1. Ge7C [P-43m, No. 215]: PBE+D2 calculated bandgap energy 0.00 eV
2. GeSn5N8 [I-4, No. 82]: PBE calculated bandgap energy 0.25 eV
3. KTlBr2 [P-3m1, No. 164]: r2SCAN calculated bandgap energy 3.63 eV
4. MgO [Fm-3m]: B3LYP calculated bandgap energy 7.04 eV [measured: band gap 7.8 eV]
5. NaCuHgTe2 [P-4m2, No. 115]: SCAN calculated bandgap energy 0.00 eV
6. orthorhombic calcium chloride [Pnnm, No. 58], +2% biaxial strain in (100), no Poisson relaxation: HSE06 calculated bandgap energy 6.90 eV [measured: unstrained CaCl2 (Pnnm): band gap 10.5 eV (single crystal, XPS and quantum yield)]
7. Rb2GeS3 [C2/m], +1.5% biaxial strain in the (001) plane: r2SCAN calculated bandgap energy 2.63 eV
8. LiInPI [R3m, No. 160], 0.5 GPa: HSE06@PBE calculated bandgap energy 1.21 eV
9. L10 MnGa [P4/mmm, No. 123], without spin polarization: TPSS calculated bandgap energy 0.00 eV
10. lithium hydride [Fm-3m, No. 225], +1.6% strain applied along the [111] axis: GW (G0W0@LDA) calculated bandgap energy 4.64 eV
11. Ti4CN3 [Cmmm, No. 65], under biaxial strain of -1% in the (001) plane: PBEsol calculated bandgap energy 0.00 eV
12. PbAl2TiO6 [R32, No. 155], 6 GPa: r²SCAN+rVV10 calculated bandgap energy 0.75 eV